Simulation summary

In the lab, undoped Li3O4V (Pmn21) shows an optical gap of 3.87 eV (single crystal, UV-visible transmission edge). The neutral point defect v_{V} in Li3O4V (space group Pmn21) (cell size N_atoms = 32) was studied in PBEsol, where its theoretical largest gap near E_F equals 1.487 eV and its theoretical highest occupied to lowest unoccupied eigenvalue gap equals 0.855 eV.

Within PBE, CoTi (space group Pm-3m) (remark: not the ground state) is found to have an atomic volume of 13 Å³/atom.

Within optB88-vdW, the neutral point defect V_{As} in CuAu-ordered AlAs2Ga (64-atom simulation cell, with respect to the elemental phases) (remark: doubtful: it includes the strain energy of another functional's geometry) is found to have a defect formation enthalpy ΔH_f of 3.0 eV.

A sheet of TiSnSe4 (space group C2/m) (3 layers) was studied in LDA, where its vacuum work function equals 5.9 eV.

Within PW91, the neutral point defect V_{B} in cristobalite-type BO4P (space group I-4) (30-atom simulation cell, with respect to the elemental phases) (remark: doubtful: it includes the strain energy of another functional's geometry) is found to have a defect formation enthalpy ΔH_f of 11.2 eV.

The (010) surface plane of BiGe2SbTe5 (space group Cm) (12.1 Å thick layer) was studied in LDA (remark: doubtful: it includes the strain energy of another functional's geometry), where its specific surface energy equals 0.3 J/m2.

The point defect Bi_{Se} in rock-salt PbSe (space group Fm-3m) (1-in-16 replacement) was studied in PBE, where its ΔE_sub equals 2.1 eV.

The (11-20) surface plane of C2SiZr (space group R3m) (9.9 Å thick layer) was studied in PBEsol, where its specific surface energy equals 1.4 J/m2.

Within PBEsol, the (11-20) surface of Ga2AlP2As (space group P3m1) (5.9 Å film) is found to have a mean nearest-neighbour distance of 2.358 angstrom, a film thickness (nucleus to nucleus) of 4.527 angstrom and a minimum interatomic distance of 2.319 angstrom.

Within r²SCAN+rVV10, BiSSbTe2 (space group Cm) is found to have an atomic volume of 31 Å³/atom.

A two-dimensional structure of Ge3H was studied in PBEsol, where its cell length a equals 4.021 angstrom and its z_max − z_min of the atomic positions equals 10.37 angstrom.

The neutral point defect V_{N} (next to 2 In and 4 Sc) in InN5Sc3Y (space group Cm) (30-atom simulation cell, with respect to the elemental phases) was studied in PBEsol, where its defect formation enthalpy ΔH_f equals 2.3 eV.

Al2GaInSb4 (space group Pm) was studied in PBEsol, where its bulk modulus B_0 equals 50 GPa.

Within r²SCAN, the point defect Bi_{Ge} in CGeSi2 (space group P3m1) (1-in-9 replacement) is found to have a cell length a of 3.478 angstrom, a c-axis length of 5.942 angstrom, a ⟨d_NN⟩ (dopant site, 4-fold coordination) of 2.534 angstrom and a change in cell volume per atom of 2.418 %.

In experiments on Au (Fm-3m), the mean surface energy is 1.41 J/m² (at melting point, in vacuum, zero creep). The (111) surface of Au (space group Fm-3m) (7.2 Å film) was studied in LDA (remark: doubtful: it includes the strain energy of another functional's geometry), where its specific surface energy equals 1.2 J/m2.

Within PBEsol, a (110) film of RuTi (about 9 Å thick) is found to have a density of states within about 0.2 eV of the Fermi energy of 0.727 states/eV per atom.

The point defect P_{S} (next to 4 Zn) in CdS2Se2Zn3 (space group P3m1) (1-in-8 replacement) was studied in HSE06 (remark: doubtful), where its total spin moment m_s of the cell equals 0.000 μ_B and its largest on-site spin moment equals 0.007 μ_B.

MoSi4W (space group P-1) was studied in PBE, where its atomic volume equals 14 Å³/atom.

Within PBEsol, the (11-20) surface plane of CoCuSi4 (space group R-3m) (7.8 Å thick layer) (remark: doubtful) is found to have a density of states within about 0.2 eV of the Fermi energy of 0.326 states/eV per atom.

Within PET-OMat-S (machine-learned potential), the neutral point defect V_{C} (site 2 of 2) in graphite (C) (space group P63/mmc) (36-atom simulation cell, with respect to the elemental phases) (remark: doubtful: it includes the strain energy of another functional's geometry) is found to have a defect formation enthalpy ΔH_f of 7.5 eV.

The (110) surface plane of AlCuTe2 (space group I-42d) (6.4 Å thick layer) was studied in PBEsol, where its electron affinity χ equals 5.0 eV.

Ge2NiPt (space group P21/m) was studied in PBE, where its density of states within about 0.2 eV of the Fermi energy equals 0.368 states/eV per atom.

The (100) surface plane of GeSiZr2 (space group Pmn21) (3.8 Å thick layer) was studied in PBEsol, where its mean nearest-neighbour distance equals 2.603 angstrom, its film thickness (nucleus to nucleus) equals 2.318 angstrom and its minimum interatomic distance equals 2.479 angstrom.

The (100) surface of SnSi2Ge3 (space group I-4m2) (4.0 Å film, hydrogen-capped) was studied in HSE06@PBE, where its ionisation energy equals 5.0 eV.

A neutral Se vacancy in Cd3SSeTe (space group P3m1) (under -1.5% of biaxial strain in the (0001) plane (on the ordered crystal's own axes), 24-atom cell, from the pure elements) was studied in PET-OMat-S+D3(BJ) (machine-learned potential), where its defect formation enthalpy ΔH_f equals 2.5 eV.

The (11-20) surface of WMo3N4 (space group P-6m2) (5.7 Å film) was studied in PET-OMat-S (machine-learned potential), where its specific surface energy equals 2.0 J/m2.

The (110) surface plane of B2 CoFe (5.9 Å thick layer) was studied in PBE, where its density of states within about 0.2 eV of the Fermi energy equals 0.757 states/eV per atom, its spin polarisation in the vicinity of the Fermi level equals -53.67 % and its largest on-site spin moment equals 2.812 μ_B.

Pb substituting for Bi (site 3 of 4) in a sheet of SnGeBi4Se8 (12.5% Pb) was studied in PBEsol (remark: doubtful), where its vacuum work function equals 5.5 eV.

When undoped SiO2 (amorphous, fused silica) is measured, the band gap is 9.0 eV (298 K). Within HSEsol, a neutral O vacancy (site 1 of 2) in SiO2 (space group Pna21) (24-atom cell) is found to have a theoretical largest gap near E_F of 6.860 eV and a theoretical highest occupied to lowest unoccupied eigenvalue gap of 6.860 eV.

Within r²SCAN+D3(BJ), the point defect Cl_{Se} (site 1 of 3) in Se3TeZn4 (space group P3m1) (16.7% Cl doping) (remark: doubtful) is found to have a total spin moment m_s of the cell of 0.225 μ_B and a largest on-site spin moment of 0.076 μ_B.

Within PET-OMAD-S (machine-learned potential), LiPSeTe3Zn (space group P1) is found to have a ΔE_f of -0.3 eV atom⁻¹.

The (11-20) surface plane of AlSb2Sc (space group R3m) (8.9 Å thick layer) was studied in HSE06 (remark: doubtful: the cells may differ in a second way, such as a distortion that only some of them made, so their differences needn't come from the stated change), where its ionisation energy equals 5.4 eV.